Simulation summary

When RhNiAl2 in P4/mmm, #123 is calculated with PBEsol, the atomic volume is 12.6 A^3/atom.

We ran r²SCAN+D3(BJ) on the Zr_Hf defect in HfSiTe in P4/nmm, #129 (25% Zr doping) (remark: doubtful) and found that its lattice constant c is 9.892 Å.

When Au in Fm-3m is calculated with PBE+D3(BJ), the density of states within about 0.4 eV of the Fermi energy is 0.285 states/eV per atom.

We ran r2SCAN on PtNiSi2 in Pmn21, #31 and found that its density of states within about 0.2 eV of the Fermi energy is 0.272 states/eV per atom.

When AgMg2GaSe4 in Pmn21, #31 is calculated with PET-MAD-S 1.6 (machine-learned potential), the E_f is -1.00 eV atom⁻¹.

We ran PBEsol on VNbS4 in Cmmm, #65 and found that its density of states within about 0.2 eV of the Fermi energy is 0.645 states/eV per atom.

When a (0001)-oriented corundum-type In2O3 surface (slab thickness = 9.7 Å) is calculated with HSE06, the calculated Eg is 2.88 eV. As measured, bulk In2O3 (rhombohedral (corundum-type), from the matched diffraction card and hexagonal indexing, R-3c) has an optical gap of 3.08 eV (powder, UV-visible absorption).

We ran WC on a (110) slab of stishovite (SiO2) (slab thickness = 8.9 Å) and found that its electron affinity χ is 4.19 eV. Experiment gives SiO2 (phase not stated) an electron affinity of 0.9 eV.

When Fe7Co in Im-3m is calculated with PBEsol, the density of states within about 0.4 eV of the Fermi energy is 0.834 states/eV per atom, the spin polarisation of the electronic states near the Fermi level is 18.96 % and the maximum atom-resolved spin moment is 2.345 μB.

We ran PBEsol on a two-dimensional crystal of PbZrS2F2 and found that its lattice parameter a is 3.685 Å and its thickness d from the bottommost to the topmost atom is 4.815 Å.

When a (110)-oriented SrCaPCl surface in P4/mmm, #123 (slab thickness = 6.1 Å) is calculated with revPBE+D3(BJ), the electron affinity χ is 2.01 eV.

When Ga2NAs in R3m, #160 is calculated with PBEsol, the density of states within about 0.2 eV of the Fermi energy is 0.131 states/eV per atom.

We ran PBE on the (11-20) surface of InScSe3 in P63/mmc (4.3 Å film) and found that its electron affinity χ is 4.20 eV.

We ran r2SCAN on a (11-20)-oriented SnSi2 surface in P-3m1, #164 (4.1 Å thick hydrogen-passivated film) and found that its ionization potential (IP) is 5.25 eV.

When the Ga_Sn defect in a sheet of SnCuO2 (11.1% Ga doping) is calculated with PBE, the thickness d from the bottommost to the topmost atom is 1.734 Å, the ⟨d⟩ from the doped site to its 4 NNs is 1.907 Å and the areal strain based on area per atom is 1.093 %.

When the V_F^0 defect in RbCaF3 in Pm-3m, #221 (40 atoms per supercell, pure elements as reference) is calculated with r2SCAN, the ΔEf is 6.78 eV.

When AlIn3AsSb3 in Amm2, #38 is calculated with PBEsol, the frequency of the highest optical mode at Γ in the computed cell is 289.7 cm-1 and the formation energy referenced to the Amm2 phases of Al4AsSb3 and In4AsSb3 is 21.43 meV atom⁻¹.

We ran PBEsol on a (0001)-oriented hcp Y surface (slab thickness = 13.9 Å) and found that its nearest-neighbor distance averaged over all atoms is 3.437 Å, its distance between the top and bottom atomic planes of the slab is 11.08 Å and its shortest interatomic distance is 3.421 Å.

When a sheet of Sb2Se3 in Pnma (1 layer) is calculated with r²SCAN+D4, the ionization potential (IP) is 5.34 eV. In the lab, Sb2Se3 (orthorhombic, Pbnm setting, Pnma) shows an ionisation energy of 5.13 eV ((100) face, XPS valence band edge and secondary electron cut-off).

We ran HSE06@PBE on a (110)-oriented thortveitite-type Y2Si2O7 surface (slab thickness = 10.8 Å) and found that its electron affinity χ is 1.77 eV.

We ran PET-OMAD-S (machine-learned potential) on Ag2CuIn in P3m1 and found that its atomic volume is 16.9 A^3/atom.

When a (001)-oriented Co3Cu2 surface in Immm, #71 (slab thickness = 18.2 Å) is calculated with LDA, the surface energy γ is 3.29 J/m².

When the B_N defect in Sr2N in R-3m, #166 (8.33% B doping) is calculated with PBEsol, the density of states within about 0.4 eV of the Fermi energy is 0.454 states/eV per atom.

When a (100)-oriented ordered W0.5Mo0.5N surface in Imm2, #44 (slab thickness = 7.2 Å) is calculated with PBEsol, the calculated Eg is 0.00 eV.

When Si2CGe in P3m1, #156 is calculated with PBEsol, the density of states within about 0.2 eV of the Fermi energy is 0.168 states/eV per atom.

We ran MACE-MPA-0 (machine-learned potential) on TaNbAsP in Pc, #7 and found that its E_f is -0.73 eV atom⁻¹.

We ran PBE0 on a (110)-oriented thortveitite-type Cd2V2O7 surface (slab thickness = 16.6 Å) and found that its calculated Eg is 4.80 eV.

We ran SevenNet-0+D3(BJ) (machine-learned potential) on a (10-10)-oriented wurtzite AlAs surface in P63mc, #186 (slab thickness = 13.9 Å) and found that its surface energy γ is 0.77 J/m².

We ran PBEsol on a (010)-oriented Lu2Se3 surface in Immm, #71 (slab thickness = 8.3 Å) and found that its calculated Eg is 1.35 eV.

We ran SevenNet-0 (machine-learned potential) on NiPd2Sb4 in Cm, #8 and found that its atomic volume is 21.3 A^3/atom.

We ran PBE on orthorhombic YNiO3 perovskite and found that its maximum atom-resolved spin moment is 0.776 μB. When YNiO3 (phase not stated) is measured, the ordered moment is 0.7 μB (for Ni, Ni4+ site, contracted octahedra, neutron diffraction).

We ran PET-OMat-S (machine-learned potential) on the V_Te^0 defect (site 2 of 6) in a sheet of ScBiSb2Te6 (20 atoms per supercell, pure elements as reference) and found that its ΔEf is 1.49 eV.